tetragonal MgRhZr2 [P4mm], under 6 GPa pressure by MACE-MPA-0 (machine-learned potential) (remark: without LO-TO splitting) → highest optical phonon frequency at Γ 267 cm-1
orthorhombic Au2K2S3Se [Amm2] by SevenNet-0 (machine-learned potential) → transverse wave speed c_T in a polycrystalline solid 1.156 km/s, elastic-constant Debye temperature T_D 129.0 K
rhombohedral S2W by GFN1-xTB (tight binding) (remark: doubtful: it relaxed to a cell whose proportions differ from the given one's by over 8%) → average volume per atom 16.9 Å³/atom [experiment: volume 17.74 Å³/atom (diffraction)]
rhombohedral Cu5Sn [R32] by r²SCAN → minimum optical phonon frequency ω_min at the Γ point (imaginary modes negative) 78.76 cm-1
monoclinic Br4InRb2Tl [P2/m] by GGA-PBEsol → average volume per atom 37.5 Å³/atom
monoclinic PbS2Se2Sn2Zn [Cm] by r²SCAN → low-frequency dielectric constant 23.4
ZrNi2Si2 [I4/mmm], +1.2% biaxial strain in the (001) plane by GGA-PBEsol → minimum optical phonon frequency ω_min at the Γ point (imaginary modes negative) 163.8 cm-1
tetragonal FKRb2Te [P4/mmm] by GGA-PBEsol → low-frequency dielectric constant 10.7
triclinic BrCl2Ga [P1], lattice fixed to that of InBrCl2 by rVV10 (remark: without LO-TO splitting) → highest optical phonon frequency at Γ 267 cm-1
triclinic ClINa [P1] by GGA-PBEsol (remark: without LO-TO splitting) → highest optical phonon frequency at Γ 279 cm-1
orthorhombic MoNbW4 [Amm2] by HSE → calculated energy gap 0.00 eV
Na7TaO6 [R3] by r²SCAN → average volume per atom 12.9 Å³/atom